rhombohedral Ba2Mg5Zn12 (space group R-3m) by DFT-r2SCAN -> unscreened intraband plasma energy 3.33 eV, minimum unscreened plasma energy over polarizations 3.14 eV, lowest-energy plasmon 10.87 eV, −Re(ε)/Im(ε) at a wavelength of 633 nm 0.83, solar absorptance of an opaque sample 26 %, visible transmittance T_vis at a film thickness of 10 nm 21 %
LaPd8Cu4 (space group I4/mmm) by DFT-r2SCAN -> intraband plasma frequency 3.72 eV, rms electron group velocity at EF 4.83 ×10⁵ m/s, ρ·λ 17.9 ×10⁻¹⁶ Ω m², plasma frequency along the direction where it is lowest 3.55 eV, max. plasma freq. 4.04 eV, ρλ along the most favorable axis 14.8 ×10⁻¹⁶ Ω m²
tetragonal SnSbO4 (space group I41md) by DFT-r2SCAN -> intraband plasma frequency 1.86 eV, rms electron group velocity at EF 4.32 ×10⁵ m/s, ρ·λ 67.7 ×10⁻¹⁶ Ω m², plasma frequency along the direction where it is lowest 1.11 eV, max. plasma freq. 2.14 eV, ρλ along the most favorable axis 53.1 ×10⁻¹⁶ Ω m²
tetragonal Zr2Ni9Zn (space group P4/mmm) by DFT-r2SCAN -> shear modulus of elasticity 84.6 GPa, elastic modulus 221 GPa, Poisson's coefficient ν 0.30, mass density 8.79 g/cm^3, bulk modulus B 188 GPa, universal elastic anisotropy (AU) 0.51
CaLaNi8B2 (space group P6/mmm) by DFT-r2SCAN -> imaginary part of the interband dielectric function at 0.5 eV 67, imaginary part of the interband dielectric function at 0.75 eV 52, imaginary part of the interband dielectric function at 1 eV 54, imaginary part of the interband dielectric function at 1.25 eV 38, imaginary part of the interband dielectric function at 1.5 eV 25, imaginary part of the interband dielectric function at 2 eV 25
rhombohedral Rb2Mo(IO3)6 (space group R-3) by DFT-r2SCAN -> atomic volume 16 A^3/atom; vs experimental value: volume = 15.86 Å³/atom (diffraction)
triclinic Ag2CuPdBr6 (space group P1) by r2SCAN+rVV10 -> atomic volume 26 A^3/atom
monoclinic NaLiTeS3 (space group P21/m) by DFT-r2SCAN -> number of electrons in occupied 5s states per Te atom 1.9, occupied Te 5s band centre relative to the VBM -11.10 eV, number of electrons in occupied 5p states per Te atom 3.0, number of electrons in occupied 3p states per S atom 4.9, occupied S 3p band centre relative to the VBM -2.16 eV
hexagonal Sc10RuAl3 (space group P63/mmc) by DFT-r2SCAN -> imaginary part of the interband dielectric function at 3 eV 10, imaginary part of the interband dielectric function at 5 eV 5.6
tetragonal YPt9Al2 (space group P4/mmm) by DFT-r2SCAN -> Fermi-level density of states 0.62 per eV per atom
GdFeO3-type YTiO3 by GW (G0W0 from HSE06) -> computed bandgap energy 2.6 eV; vs experimental value: band gap = 0.6 eV (single crystal, 4 K, absorption onset)
hexagonal Ti2RhPdGa2 (space group P-6m2) by DFT-r2SCAN -> intraband plasma frequency 4.30 eV, rms electron group velocity at EF 4.64 ×10⁵ m/s, ρ·λ 12.8 ×10⁻¹⁶ Ω m², plasma frequency along the direction where it is lowest 3.65 eV, max. plasma freq. 5.38 eV, ρλ along the most favorable axis 8.35 ×10⁻¹⁶ Ω m²
orthorhombic ErSnGe (space group Cmcm) by DFT-r2SCAN -> average Bader volume of Er 16.9 Å3, average Bader volume of Sn 27.2 Å3, average Bader volume of Ge 25.1 Å3
rhombohedral LiCr2SbO6 (space group R3) by r2SCAN+U -> formation enthalpy -2.1 eV per atom
KBaNpS4 (space group I4mm) by r2SCAN+rVV10 shifted to the HSE06 gap -> long-wavelength limit of the optical refractive index n∞ 2.51, high-frequency relative permittivity 6.30, index of refraction at 589 nm 2.81, long-wavelength Δn 0.118, birefringence at a wavelength of 589 nm 0.391, direct optical absorption onset E_onset at 1 μm⁻¹ 1.56 eV
Tl3AgTe2Se6 (space group C2/m) by r2SCAN+rVV10 -> Fermi-level density of states g(EF) in the presence of SOC 0.011 per eV per atom
orthorhombic TiPd2Au (space group Pmmn) by DFT-r2SCAN -> imaginary part of the interband dielectric function at 3 eV 31, imaginary part of the interband dielectric function at 5 eV 6.4
tetragonal La2Ir4GeAs3 (space group P-4m2) by DFT-r2SCAN -> worst-axis ρ0λ 28.2 ×10⁻¹⁶ Ω m²
rhombohedral LaEuTe2 (space group R-3m) by r2SCAN+rVV10 -> lanthanum 5d density of states at the Fermi energy per eV per lanthanum atom 0.99, lanthanum 4f density of states at the Fermi energy per eV per lanthanum atom 0.17, europium 5d density of states at the Fermi energy per eV per europium atom 0.41, europium 4f density of states at the Fermi energy per eV per europium atom 0.17, tellurium 5s density of states at the Fermi energy per eV per tellurium atom 0.003, tellurium 5p density of states at the Fermi energy per eV per tellurium atom 0.070
Eu2TeBr2 (space group R-3m) by r2SCAN+rVV10 -> average Bader volume of Eu 21.8 Å3, average Bader volume of Te 46.5 Å3, average Bader volume of Br 42.3 Å3
orthorhombic Sr3CaRh (space group C2221) by r2SCAN+rVV10 -> intraband plasma frequency 2.61 eV, rms electron group velocity at EF 4.12 ×10⁵ m/s, ρ·λ 30.6 ×10⁻¹⁶ Ω m², plasma frequency along the direction where it is lowest 2.54 eV, max. plasma freq. 2.65 eV, ρλ along the most favorable axis 29.7 ×10⁻¹⁶ Ω m²
cubic NbFe4Ni (space group F-43m) by DFT-r2SCAN -> L* 82, a* coordinate in CIELAB color space 1, color parameter b* 6, CIELAB chroma C* 6
Ce4PuN5 (space group I4/mmm) by DFT-r2SCAN -> atomic volume 16 A^3/atom
monoclinic PdSn2Cl6 (space group P21/c) by r2SCAN+rVV10 -> average Bader volume of Pd 17.3 Å3, average Bader volume of Sn 22.2 Å3, average Bader volume of Cl 27.3 Å3
Rb2La2USe6 (space group C2/m) by r2SCAN+rVV10 -> conduction-band effective mass at 4° from the a axis 34 m_e, electron effective mass me* along the b direction 50 m_e
BaZn2Ga (space group Amm2) by DFT-r2SCAN -> number of electrons in occupied 4p states per Ga atom 3.2, gallium 4p band centre (filled states only, Fermi level at zero) -2.46 eV
alpha-Ba2P2O7 by DFT-r2SCAN -> number of electrons in occupied 5p states per Ba atom 5.9, occupied Ba 5p band centre relative to the VBM -9.99 eV, number of electrons in occupied 3p states per P atom 1.1, occupied P 3p band centre relative to the VBM -4.83 eV, number of electrons in occupied 2p states per O atom 5.1, occupied O 2p band centre relative to the VBM -2.37 eV
cubic Gd4RuCd (space group F-43m) by DFT-r2SCAN -> number of electrons in occupied 4d states per Cd atom 9.9, cadmium 4d band centre (filled states only, Fermi level at zero) -8.81 eV
hexagonal CsCuCl3 (space group P6122) by r2SCAN+U+rVV10 -> atomic volume 26 A^3/atom; vs experimental value: volume = 26.94 Å³/atom (diffraction)
tetragonal CuAgZn2 (space group I-4m2) by DFT-r2SCAN -> average Bader charge of Cu -0.09 e, average Bader charge of Ag -0.35 e, average Bader charge of Zn 0.22 e
cubic VFeCoZn (space group F-43m) by DFT-r2SCAN -> average Bader charge of V 0.92 e, average Bader charge of Fe -0.29 e, average Bader charge of Co -0.51 e, average Bader charge of Zn -0.11 e
monoclinic C19H10ClNO4 (space group Cc) by r2SCAN+rVV10 -> computed bandgap energy 1.3 eV